Task: estimate the GFN1-xTB (tight binding) result for GeSi3 (P-4m2).
Answer: volume 22.6 Å³ per atom

Q: What does PBEsol give for Cs2BiOF5 (I4mm)?
A: The volume is 22.5 Å³ per atom.

Task: estimate the HSEsol result for Sr2BaS3 (Immm).
Answer: volume 28.4 Å³ per atom

Task: estimate the HSE06 result for Ba4Ge3O10 (I4/mmm) (+1.5% uniaxial strain along [110]).
Answer: volume 13.2 Å³ per atom

Task: estimate the PET-OMAD-S (machine-learned potential) result for cubic antiperovskite Mg3NAs.
Answer: volume 14.9 Å³ per atom

Q: What does BEEF-vdW give for SnGe2C (R3m) (at 2 GPa)?
A: The volume is 19.9 Å³ per atom.

Task: estimate the PBEsol result for Ru3Hf2Zr (P4/mmm).
Answer: volume 16.6 Å³ per atom

Task: estimate the r²SCAN+D4 result for Bi2AuAgO4 (C2/m).
Answer: volume 17.8 Å³ per atom

Task: estimate the r²SCAN result for NbHfSiN (R3m).
Answer: volume 14.5 Å³ per atom

Q: What does LDA give for SnGe4 (R3m)?
A: The volume is 24.0 Å³ per atom.

In the lab, unstrained TiS2 (P-3m1) shows a volume of 19.14 Å³/atom (diffraction).
Task: estimate the r²SCAN+D3(BJ) result for 1T-TiS2 (P-3m1) (+1% uniaxial strain along [11-20]).
Answer: volume 19.2 Å³ per atom

Task: estimate the LDA result for Mg3LiTlO4 (Cm).
Answer: volume 12.0 Å³ per atom